r2SCAN run on Mg₂N₃Sb (space group C2/c) finished: high-frequency dielectric constant ε∞ (r2SCAN) = 6.48
r2SCAN+rVV10 run on F₇HfKMg (space group Cmcm) finished: E_f = -3.88 eV atom⁻¹
HSE06 run on ZnNi4O8 (space group R-3m) finished: magnetization M = 0.00 μB/atom
G0W0 with spin-orbit coupling run on Ge2O3(TeO3) (space group P31m) finished: calculated bandgap = 3.39 eV
r2SCAN run on Ca3MnN3 (space group C2/m) finished: theoretical density = 2.80 g/cc, formation energy with respect to competing phases = 339 meV atom⁻¹, cohesion energy = 4.11 eV atom⁻¹
r2SCAN+U run on CsF₁₂Rb₃V₄ (space group P6₃/mmc) finished: volume per atom = 15.3 Å^3/atom
r2SCAN run on zinc gallate spinel finished: modulus of elasticity in shear = 87 GPa, Young's modulus = 228 GPa; vs measured: Young's modulus = 227 GPa (polycrystal)
r2SCAN run on CLu₂MgSi (space group Cmcm), interstitial helium atom finished: net cell magnetic moment change ΔM for one added He atom = 0.00 Bohr magnetons